Calculated properties

compound	symmetry	case	theory	remark	result	measured
tetragonal AgGaTe₂	I-42d, no. 122	temperature: 300	Boltzmann equation in r²SCAN+rVV10	-	average κL at 300 K (BTE, r2SCAN) 1.57 W/(m·K); κ_lat along the lowest-conductivity axis (T = 300 K, BTE, r²SCAN) 1.52 W/(m·K); max-to-min anisotropy ratio of the phonon thermal conductivity at 300 K from r²SCAN BTE calculations 1.05; r2SCAN Boltzmann-equation mean phonon linewidth relative to frequency at 300 K 3.32 %; fractional contribution of intermode tunnelling to κph at T = 300 K from the phonon Boltzmann equation in r2SCAN 5.75 %	thermal conductivity = 1 W/(m K) (chalcopyrite, 300 K)
rhombohedral SrLa₃Te₄	R-3m, no. 166	-	r²SCAN+rVV10	-	imaginary part of the interband dielectric function averaged over 800–2500 nm 11.7; volume-normalized absorption cross-section of a small spherical particle in water, averaged over λ = 700–1350 nm 24.5 μm² per μm³; volume-normalized absorption cross-section of a small spherical particle in water, averaged over λ = 400–700 nm 12.7 μm² per μm³	-
tetragonal Ba₂ScO₄	I4/mmm, no. 139	-	r2SCAN	-	atomic volume 16.6 Å³ per atom	-
rhombohedral HgCdTeS	R3m, no. 160	-	r²SCAN+rVV10	-	D_calc 6.60 g/cm³; E_hull (compound itself excluded from the hull) 85 meV per atom; cohesive energy 2.30 eV atom⁻¹; electronic DOS g(EF) 0.01 per eV per atom	-
monoclinic CdSbS₂Br	C2/m, no. 12	-	HSE06+D3	-	atomic volume 23.5 Å³ per atom	volume = 24.56 Å³/atom (293 K, diffraction)
tetragonal Mg₂NiIn₈	P4/mmm, no. 123	-	r²SCAN, Reuss's bound at 300 K	-	Reuss bulk modulus KR at 300 K (r2SCAN) 45.6 GPa	-
δ′-Ti₂N	-	-	r²SCAN, Reuss's bound at 300 K	-	Reuss bulk modulus KR at 300 K (r2SCAN) 184.5 GPa	-
Cu2ZnSiTeS3	Pmn21	(010) surface	r2SCAN	-	surface energy 0.25 J m⁻²	-
baddeleyite-type NbON	P21/c	temperature: 300	HSE06	-	phonon thermal conductivity in the direction of highest conductivity at 300 K from HSE06 Boltzmann transport calculations 21.21 W/(m·K); average isotopically pure lattice thermal conductivity at 300 K (BTE, HSE06) 20.58 W/(m·K); Γ_4ph/Γ_total of heat-carrying modes (300 K, BTE, HSE06) 2.4 %; cutoff MFP giving half of the total lattice thermal conductivity at 300 K by the BTE with the HSE06 hybrid functional 53.4 nm; a-axis lattice thermal conductivity at 300 K (BTE, HSE06) 20.09 W/(m·K); κ_lat along the b axis at 300 K from the phonon Boltzmann equation in HSE06 21.21 W/(m·K)	-
tetragonal Fe₆CoSi	P4/mmm, no. 123	-	Meep, on r²SCAN	-	extinction ratio of the wire-grid polariser at a wavelength of 365 nm 30.2 dB; transmission of the wire grid at 365 nm 67 %	-
Hf6PtC4	Cmcm	-	r²SCAN+rVV10	-	elastic shear modulus 138 GPa; modulus of elasticity in tension 341 GPa	-
Bi3In5Se12	Ia-3d	-	HSE06+D3	-	ε∞ 10.61; frequency of the lowest-lying optic mode at the zone centre -22 1/cm; highest optical phonon frequency for q → 0 including the nonanalytic term 268 1/cm	-
Rb2W2O7	P21/c	-	r²SCANh	-	ε∞ 3.58; frequency of the lowest-lying optic mode at the zone centre 31 1/cm; highest optical phonon frequency for q → 0 including the nonanalytic term 940 1/cm	-
monoclinic Sc₂GaSi	P2₁/m, no. 11	-	r2SCAN	-	formation energy from the elements -0.79 eV atom⁻¹	-
orthorhombic CdVO₃Cl	Pnma, no. 62	-	Boltzmann equation in r²SCAN	-	r2SCAN coherence fraction κC/(κP + κC) at 300 K 20.09 %; max-to-min anisotropy ratio of the phonon thermal conductivity at 300 K from r²SCAN BTE calculations 4.29; κ_lat along the lowest-conductivity axis (T = 300 K, BTE, r²SCAN) 0.81 W/(m·K); average frequency-normalised phonon broadening at 300 K at the r2SCAN level 4.6 %; average κL at 300 K (BTE, r2SCAN) 1.89 W/(m·K)	-
Sc5SeS4	R-3m	-	r2SCAN	-	electrical resistivity of a square nanowire 8 nm wide at 300 K (r2SCAN, with any SOC correction) 54.1 micro-ohm cm; r2SCAN Drude scattering time τ of electrons at 300 K, including any SOC correction 4.1 fs; r2SCAN Ziman electron-phonon resistivity at 77 K, SOC-corrected where applicable 7.84 micro-ohm cm; plasma energy ħω_p calculated with r2SCAN, including any SOC shift 4.94 eV; d ln ρe-ph/dT at T = 300 K (r2SCAN, SOC-corrected where applicable) 0.361 % per K; ratio of the largest to the smallest principal resistivity 1.54	-
tetragonal ZrTi₂Ga₄	I4/mmm, no. 139	-	r2SCAN	-	bulk modulus K 124 GPa	-
orthorhombic Ag₂SiTe₂Se	Cmc2₁, no. 36	-	r²SCAN+rVV10	without LO-TO splitting	highest phonon wavenumber at q = 0 (without LO–TO splitting) 383 1/cm	-
YRh2	Fd-3m	(331) surface	r2SCAN	-	workfunction 3.48 eV	-
triclinic Sn₃WO₆	P1, no. 1	-	r2SCAN	-	D_calc 4.80 g/cm³; E_hull (compound itself excluded from the hull) 105 meV per atom; cohesive energy 5.15 eV atom⁻¹	-
spinel ZnGa2O4	Fd-3m	-	r²SCAN0	-	computed minimum direct energy gap 5.94 eV; computed band gap including spin-orbit coupling 5.73 eV; D_calc 6.31 g/cm³; E_hull (compound itself excluded from the hull) -57 meV per atom	density = 6.1544 g/cm³
Kurrol's salt (NaPO3)	P21/c	-	r2SCAN	-	Debye velocity vD 3.32 km s⁻¹; fastest elastic wave speed in any crystal direction 5.64 km s⁻¹; speed of the slowest acoustic mode in its slowest direction 2.33 km s⁻¹; characteristic acoustic impedance of the polycrystalline material 13.8 MRayl; Cahill minimum thermal conductivity κ_min at 300 K 1.01 W/(m·K)	-
tetragonal CuMg₂AlSe₄	I-4, no. 82	-	r²SCAN+rVV10	-	atomic volume 23.6 Å³ per atom	-
orthorhombic Cd₂ZnO₃	Imm2, no. 44	-	HSE06	-	atomic volume 14.7 Å³ per atom	-